Computed values

In4GaAs4Sb in I-4m2 by HSE -> theoretical electronic band gap 0.2 eV
ordered Si0.5Ge0.5 in #160 by r²SCAN -> theoretical electronic band gap 0.7 eV; vs experiment: Si0.5Ge0.5 (alloy, amorphous): optical gap 1.45 eV (film, hydrogenated a-Si,Ge:H, about 50 at.% Ge, glow discharge, Tauc plot)
Sc3As2S in #164, biaxially strained by +2.4% in the (0001) plane by HSE -> theoretical electronic band gap 0.0 eV
La6P2Se3S in C2 by HSE -> theoretical electronic band gap 0.0 eV
Ti3In in #139 by HSE -> theoretical electronic band gap 0.0 eV
Mn2FeSn in F-43m by optB88-vdW -> theoretical electronic band gap 0.0 eV
LaEuPd6Au4 in #71 by r²SCAN -> theoretical electronic band gap 0.0 eV
Ti2GaC in R3m by HSE -> theoretical electronic band gap 0.0 eV
SnZnTe2 in #160, external pressure of 1 GPa by HSE -> theoretical electronic band gap 0.4 eV
SrYAl2Ga2 in #44 by HSE -> theoretical electronic band gap 0.0 eV
V2GaC in #160 by HSE12s -> theoretical electronic band gap 0.0 eV
In3AlP2As2 in #38, uniaxial strain ε = +1% along [001] by DD-r2SCANH -> theoretical electronic band gap 1.4 eV
chalcopyrite MgSiAs2 in #122, biaxially strained by -1% in the (110) plane by sX-LDA -> theoretical electronic band gap 1.5 eV; vs experiment: unstrained MgSiAs2 (I-42d): band gap 1.83 eV
ordered InAs0.4Sb0.6 in #160, biaxially strained by -0.75% in the (11-20) plane by r2SCAN0 -> theoretical electronic band gap 0.6 eV; vs experiment: unstrained InAs0.4Sb0.6 (alloy, F-43m): optical gap 0.1 eV (298 K, approximate composition of gap minimum; may be raised by Moss-Burstein shift, optical absorption)
ordered CdSe0.5S0.5 in #156, 1/1 SL by HSE -> theoretical electronic band gap 1.7 eV
YSc3Cu4 in #123, at the lattice parameters of YSc3Pd4 by AM05 -> theoretical electronic band gap 0.0 eV
CaZn3SeTe3 in #160, external pressure of 6 GPa by r2SCAN+D4 -> theoretical electronic band gap 2.1 eV
La2AuAl7 in #115, at the lattice parameters of Sr2AuAl7 by HSE -> theoretical electronic band gap 0.0 eV
TaNbAu3 in Cmcm by TASK -> theoretical electronic band gap 0.0 eV
SrHgAsI in #166 by DFT-LDA -> theoretical electronic band gap 0.0 eV
MgCdSnSe2S in #8 by mBEEF -> theoretical electronic band gap 0.6 eV
MgGeSe3 in #148 by HISS -> theoretical electronic band gap 0.9 eV
PbZn3TeSSe2 in #8 by r²SCAN -> theoretical electronic band gap 1.5 eV
In2GaP2Sb in #119, external pressure of 1 GPa by GW (G0W0 from HSE06) -> theoretical electronic band gap 1.0 eV
Ag2Pd3Zn in #123 by r²SCAN -> theoretical electronic band gap 0.0 eV
Hf2PtS6 in #164, uniaxial strain ε = -1% along [11-20] by r2SCAN50+SOC -> theoretical electronic band gap 3.9 eV
In4N2PAs in #6 by HSE -> theoretical electronic band gap 0.0 eV
Mg3Zn3S4Se2 in #156, at the lattice parameters of Cd3Zn3S4Se2 by SCAN -> theoretical electronic band gap 2.0 eV
ScZrBi in #129 by HSEsol -> theoretical electronic band gap 0.0 eV
Si3O4 in #14 by vdW-DF3-opt1 -> theoretical electronic band gap 0.3 eV
GdIr in P63/mmc by LDA+U+SOC -> theoretical electronic band gap 0.0 eV
Lu2Ti2O7 in #12, uniaxial strain ε = -1.5% along [001] by HSE -> theoretical electronic band gap 5.6 eV